Computed values

With HSE06+D3, we obtain for Nb2O13Se2Te (space group C2, monoclinic) a D_calc of 4.44 g/cm³ and an energy relative to the most stable decomposition products of 50 meV/atom.
With DFT (r2SCAN), we obtain for Pt2Si2Sm (space group I4/mmm, tetragonal) (remark: 4f moments left out) a net spin moment of 0.00 μB per atom.
With our DFT code (r²SCAN), we obtain for SnSe–SnS alloy (35% SnS) doped with Na to 10^19.9 cm⁻³ and grown at 700 °C at anion share 1 (remark: in holes, at the solubility limit) a base-10 logarithm of the doping limit per cm³ of 20.70.
Calculations on InLi3O3 (space group P-31m, trigonal) with DFT (r2SCAN) yield a net spin moment of 0.00 μB per atom.
Calculations on BPt2 (space group P63/mmc, hexagonal) with DFT (r2SCAN) yield a mean atomic volume of 12.8 Å³/atom.
With DFT (r2SCAN), we obtain for Al8He (space group Fm-3m, cubic) a theoretical band gap of 0.00 eV.
With DFT (r2SCAN), we obtain for BaLa2O5Zn (space group I4/mcm, tetragonal) a D_calc of 6.74 g/cm³, an energy relative to the most stable decomposition products of -18 meV/atom and a cohesive energy per atom of 5.91 eV per atom.
With DFT (r2SCAN), we obtain for Si: silicon with 4 Si added, in charge state +2, structure 4d1df1 an E − E_start of -0.65 eV.
Calculations on the (110) surface of Mg2Pt (space group I4/mcm) with DFT (r2SCAN) yield a γ_surf of 1.12 J/m².
With r²SCAN+rVV10, we obtain for the (001) surface of HgCdGeS4 (space group I-4) an ionisation energy I at the semilocal level of 6.12 eV and a CBM depth below vacuum (semi-local functional) of 4.43 eV.
With VASP (RPBE), we obtain for Cu3Pt/Ru(0001) under −0.2% strain at 190 °C a lowest exchange energy Eex with the second layer of 1.17 eV, a ν(M–CO) of atop CO of 477 1/cm and a C–O stretch frequency of on-top CO of 2053 1/cm.
Calculations on Ga-doped Ge with a doping level of 10^20.22 cm⁻³ and a growth temperature of 600 °C with VASP (PBEsol with hybrid band edges) yield a log₁₀ of the free-hole density nh in cm⁻³ of 20.22.
With r²SCAN+rVV10, we obtain for Hf2TcPd (space group Fm-3m) an E_form of -0.63 eV per atom.
With DFT (r2SCAN), we obtain for CaCu2Si2 (space group I4/mmm) a mean atomic volume of 16.1 Å³/atom. When it is measured, the volume is 16.32 Å³/atom (diffraction).
Calculations on La2YGaO6 (space group R-3) with DFT (r2SCAN) yield a D_calc of 6.53 g/cm³ and a cohesive energy per atom of 6.49 eV per atom.
With r²SCAN+rVV10, we obtain for F7InPb (space group P21, monoclinic) a theoretical band gap of 2.04 eV.
Calculations on stishovite (O2Si) with r²SCAN+rVV10 yield a net spin moment of 0.00 μB per atom.
Calculations on NSn3Th (space group R-3m, rhombohedral) with DFT (PBE) yield an E_form of -0.60 eV per atom.
Calculations on MnO6Sr2Te (space group P21/c, monoclinic) with r²SCAN+U yield an E_form of -2.42 eV per atom.
With r²SCAN with broken-symmetry determinants, we obtain for NV⁻ in diamond (ε = (+0.6, +0.6, 0)%, [¹³C] = 2.45%) a triplet-to-singlet excitation energy of 0.29 eV.
With DFT (r2SCAN), we obtain for interstitial H in Dy2Pd2Cd (space group P4/mbm) (remark: 4f moments left out) a binding energy of an extra hydrogen atom to the host lattice of 0.17 eV, a V(host + one H atom) − V(host) of 3.1 Å^3 and a change in total magnetic moment of the cell on adding one H atom of 0.00 μB.
Calculations on KNdTe4 (space group P4/nbm, tetragonal) with r²SCAN+rVV10 yield a mean atomic volume of 34.7 Å³/atom. Measurements on it find a volume of 34.78 Å³/atom (diffraction).
Calculations on CdO6Pb2Te (space group P21/c, monoclinic) with hybrid DFT (HSE06) yield a theoretical band gap of 3.21 eV.
With VASP (HSE06 on PBE+U geometries), we obtain for the Be impurity in Al26Ga10N36 a defect level position above Ev of 0.9081 eV, a log₁₀ of the hole capture constant cp of -4.93 cm³/s, a PL energy of 2.84 eV and a radiative capture coefficient for electrons of 0.182 10⁻¹³ cm³/s.
Calculations on SrHCl (space group P4/nmm) with DFT (r2SCAN) yield a net spin moment of 0.00 μB per atom.
Calculations on niobium-doped MoSe2 with a dopant concentration of 10^20.55 cm⁻³, grown at 900 °C and anion share 0.7 with our DFT code (r²SCAN) (remark: an upper limit) yield a log10(compensating charge concentration [cm^-3]) of 12.
Calculations on the (111) surface of LaIr2B2 (space group Fddd) with RPBE yield an E_ads(dissociated CH4, adjacent fragments, RPBE) of 0.27 eV.
With DFT (r2SCAN), we obtain for the (001) BaGa2Ir2 surface (space group I4/mmm, tetragonal) a γ_surf of 0.89 J/m².
With a learned potential, on a structure that the potential relaxed and DFT didn't, we obtain for Ca3PtGe2 (space group Pnma) a MLIP-relaxed volume (no DFT relaxation) of 24.91 Å³/atom, a formation energy from a machine-learning potential on its own relaxed structure without DFT relaxation of -0.713 eV per atom and a ML-potential decomposition energy (negative if stable, structure relaxed by the potential and not by DFT) of 74 meV/atom.
With r²SCAN+rVV10, we obtain for CaKP (space group Pnma, orthorhombic) a D_calc of 2.18 g/cm³, an energy relative to the most stable decomposition products of -72 meV/atom and a cohesive energy per atom of 3.20 eV per atom.
Calculations on MoS2: monolayer MoS2 with 1 Cl and 1 H added, and 1 S removed, structure 472f86 with our DFT code (PBEsol) yield an E − E_start of -0.29 eV.
With VASP (RPBE), we obtain for Ru(0001) at −1.5% strain, 140 °C, 100 Pa (remark: counted from water less hydrogen) an energy of oxygen in the adsorbed state of -0.16 eV.